formula & space group & case & functional & remark & result & experimental value \\
\hline
C15 ZrFe2 & - & - & HSE06+D3 & - & incompressibility 135 GPa & bulk modulus 129 GPa (polycrystal, sound velocities) \\
Ni3B & Pnma & - & DFT (r2SCAN) & - & formation energy per atom -0.24 eV/atom & formation enthalpy -88.9 kJ/mol (orthorhombic, 298 K) \\
Ba3ThSe7 & Imm2 & - & BEEF-vdW & - & lattice parameter along the a axis 5.888 angstrom; lattice constant b 12.668 angstrom; unit-cell parameter c 9.711 angstrom & - \\
MnSO4 & Cmcm & - & r2SCAN+D3 & D3 may have made this false & lattice parameter along the a axis 5.284 angstrom; lattice constant b 8.007 angstrom; unit-cell parameter c 6.718 angstrom & a = 5.267, b = 8.046, c = 6.848 Å (diffraction, on the paper's own axes) \\
chalcostibite CuSbS2 & - & - & BLYP & - & atomic volume 24.1 A^3/atom & volume 20.70 Å³/atom (diffraction) \\
NbBr5 & P-1 & - & vdW-DF2 & - & atomic volume 34.1 A^3/atom & volume 30.28 Å³/atom (215 K, diffraction) \\
TlBiS2 & R-3m & - & DFT (r2SCAN) & - & atomisation energy per atom 3.05 eV/atom & - \\
cotunnite-type SrH2 & - & - & PBE0 & - & lattice parameter along the a axis 6.344 angstrom; lattice constant b 3.847 angstrom; unit-cell parameter c 7.284 angstrom & a = 6.382, b = 3.874, c = 7.322 Å (powder X-ray diffraction, on the paper's own axes) \\
Cr2GeC MAX phase & - & - & revPBE & - & modulus of elasticity in shear (isotropic) 85.3 GPa; Young's modulus (isotropic average) 219 GPa; Poisson's ratio (polycrystalline average) 0.285; elastic stiffness constant C11 270 GPa; elastic stiffness constant C12 122 GPa; elastic stiffness constant C13 109 GPa & shear modulus 80 GPa (ultrasound), Young's modulus 200 GPa (polycrystal), Poisson's ratio 0.29 (ultrasound) \\
K2CuNbS4 & Fddd & - & r2SCAN+D4 & - & atomic volume 25.9 A^3/atom & volume 26.50 Å³/atom (diffraction) \\
arcanite (K2SO4) & - & - & DFT-PBE & - & atomic volume 16.4 A^3/atom & volume 15.36 Å³/atom (200 K, diffraction) \\
perovskite KZnF3 & Pm-3m & - & DFT-PBE & - & atomic volume 14.1 A^3/atom & volume 13.29 Å³/atom (diffraction) \\
SrIn2O4 & Pnma & - & revTPSS & - & lattice parameter along the a axis 9.854 angstrom; lattice constant b 3.292 angstrom; unit-cell parameter c 11.551 angstrom & a = 9.809, b = 3.265, c = 11.449 Å (diffraction, on the paper's own axes) \\
KAg2SbS4 & I-42m & on the r2SCAN+rVV10 structure & r2SCANh & - & computed E_gap 1.23 eV & - \\
Sc5Ge3 & P63/mcm & - & vdW-DF2 & - & atomic volume 21.3 A^3/atom & - \\
W5B21 & P63/m & - & optB88-vdW & - & lattice parameter along the a axis 8.992 angstrom; unit-cell parameter c 6.400 angstrom & - \\
delafossite CoPdO2 & - & - & DFT (r2SCAN) & - & incompressibility 229 GPa & bulk modulus 224 GPa (delafossite, 3rd-order Birch-Murnaghan fit, high-pressure XRD) \\
cubic perovskite KTaO3 & - & - & DFT-PBEsol & - & lattice parameter along the a axis 3.987 angstrom & a = 3.989 Å (single crystal) \\
beta-Na2S2 & P63/mmc & - & r2SCAN+rVV10 & - & lattice parameter along the a axis 4.433 angstrom; unit-cell parameter c 10.121 angstrom & a = 4.494, c = 10.228 Å (β, Li2O2 type, X-ray diffraction) \\
Heusler Mn2VAl & - & - & DFT-PBE & - & atomic volume 12.3 A^3/atom & - \\
zircon-type ZrSiO4 & - & - & hybrid DFT (HSE06) & - & computed minimum vertical gap between the valence and conduction bands 6.78 eV & - \\
columbite-type MgNb2O6 & - & - & HSEsol & of the electrons alone, at long wavelengths & index of refraction 2.08; optical anisotropy Δn 0.170 & - \\
OsAl2 & I4/mmm & - & RPBE & - & formation energy per atom -0.53 eV/atom & - \\
SbSBr & Pnma & - & r2SCAN-L & - & atomic volume 28.2 A^3/atom & volume 26.18 Å³/atom (diffraction) \\
Bi2I4O13 & P212121 & - & r2SCANh & - & computed minimum vertical gap between the valence and conduction bands 4.47 eV & - \\
Th3Si2 & P4/mbm & - & revTPSS & - & atomic volume 25.0 A^3/atom & volume 25.50 Å³/atom (diffraction) \\
cubic CsSnCl3 & Pm-3m & on the r2SCAN+rVV10 structure & G₀W₀@r2SCAN, plus r2SCAN's shift by spin-orbit coupling & - & computed minimum vertical gap between the valence and conduction bands 1.52 eV & optical gap 2.83 eV (at room temperature, by diffuse reflectance, on a powder) \\
Sr5Nb4O15 & P-3c1 & - & r2SCAN+rVV10 & - & formation energy per atom -3.28 eV/atom & - \\
Tl3TaS4 & I-43m & - & vdW-DF-cx & - & lattice parameter along the a axis 7.613 angstrom & a = 7.67 Å (diffraction) \\
K3Cu3Th2S7 & Cmcm & - & hybrid DFT (HSE06) & - & formation energy per atom -1.50 eV/atom & - \\
baddeleyite (ZrO2) & - & - & r2SCAN, Reuss's bound, as under hydrostatic pressure & - & incompressibility 175 GPa & bulk modulus 159 GPa (powder, 298 K, synchrotron X-ray diffraction under hydrostatic pressure) \\
AlB2-type MgB2 & P6/mmm & - & SCAN & - & formation energy per atom -0.17 eV/atom & formation enthalpy -51.5 kJ/mol, or -0.178 eV/atom (calorimetry) \\